DFT results

compound  symmetry  system  theory  remark  highest optical phonon frequency at Γ [cm^-1]  lab value
beta-platinum(IV) oxide  Pnnm  (001) biaxial strain, ε = +1.2%  PET-OMat-S (machine-learned potential)  without LO-TO splitting  643  unstrained PtO2 (α, P-3m1): highest zone-centre phonon 560 cm⁻¹ (Eg, highest of Raman-active modes only, Raman scattering)
cubic Rb2SiF6  Fm-3m  -  r2SCAN meta-GGA  without LO-TO splitting  726  highest zone-centre phonon 732 cm⁻¹ (powder, infrared absorption in Nujol mull)
ZrHf₂Y  Pmm2  uniaxially strained by +3.6% along [001]  GGA-PBEsol  without LO-TO splitting  164  -
NiPd₂Rh  Pmm2  -  PET-OMat-S (machine-learned potential)  without LO-TO splitting  222  -
aluminum nitride  -  (0001) plane strained biaxially by -1.5%, remaining dimensions unchanged  MEAM (force field)  without LO-TO splitting  856  AlN (F-43m): highest zone-centre phonon 646 cm⁻¹ (film, infrared spectroscopic ellipsometry)
Cd₂AsCl  -  2D slab  DFT-LDA  doubtful: the k-mesh, or the interpolation on it, may be too coarse; without LO-TO splitting  219  -
KLiNb2O6  R3  -  MACE-MPA-0 (machine-learned potential)  without LO-TO splitting  748  -
cubic tungsten carbide  -  (110) biaxial strain, ε = -1.5%  MACE-MPA-0 (machine-learned potential)  without LO-TO splitting  161  -
PtRb₂Si₂  P3̄m1  -  PET-OMat-S (machine-learned potential)  without LO-TO splitting  650  -
ordered KHg₀.₅Zn₀.₅As  P6̄m2  -  GGA-PBEsol  without LO-TO splitting  194  -
ordered Cd₀.₄Zn₀.₆Se₀.₄Te₀.₆  Cm  -  SevenNet-l3i5 (machine-learned potential)  without LO-TO splitting  192  -
GaBSb2  P-4m2  -  PET-OMAD-S (machine-learned potential)  without LO-TO splitting  514  -
cubic BZO  Pm3̄m  -  GGA-PBE  without LO-TO splitting  483  highest zone-centre phonon 516 cm⁻¹ (cubic perovskite, single crystal, infrared reflectivity with Kramers-Kronig analysis)
TlAu₂Y  Fm3̄m  pressurized to 1.5 GPa  GGA-PBEsol  without LO-TO splitting  137  -
anatase hafnium dioxide  -  (001) biaxial strain, ε = -0.5%  r2SCAN meta-GGA  without LO-TO splitting  680  unstrained HfO2 (P21/c): highest zone-centre phonon 773 cm⁻¹ (Raman scattering)
TiNi2Al  Fm-3m  -  PW91  without LO-TO splitting  310  -